First-principles data

compound  symmetry  system  functional  result  observed
Ge2Si3  R3m  +3% biaxial (0001) strain at constant perpendicular cell length  DFT (PBEsol)  average nearest-neighbour interatomic distance 2.409 Å; shortest Ge nearest-neighbour distance 2.421 Å; maximum first-shell bond length around germanium 2.477 Å  -
cubic strontium tin oxide  Pm-3m  +2% uniaxial deformation along [001]  DFT (PBEsol)  calculated band gap Eg 0.72 eV  unstrained SrSnO3 (Pnma): band gap 4.1 eV
TiCrN  Cmmm  -  PET-OMat-S (machine-learned potential)  formation energy from the elements -0.90 eV atom⁻¹  -
ZrNb3Si4  Pmm2  -  DFT (PBEsol)  formation energy from the elements -0.45 eV atom⁻¹  -